When KSnAs (space group No. 186) (-2% biaxial strain in the (10-10) plane) is calculated with HSE06@PBE, the calculated band-gap energy is 0.69 eV. When unstrained KSnAs (P63mc) is measured, the band gap is 0.65 eV (powder, diffuse reflectance).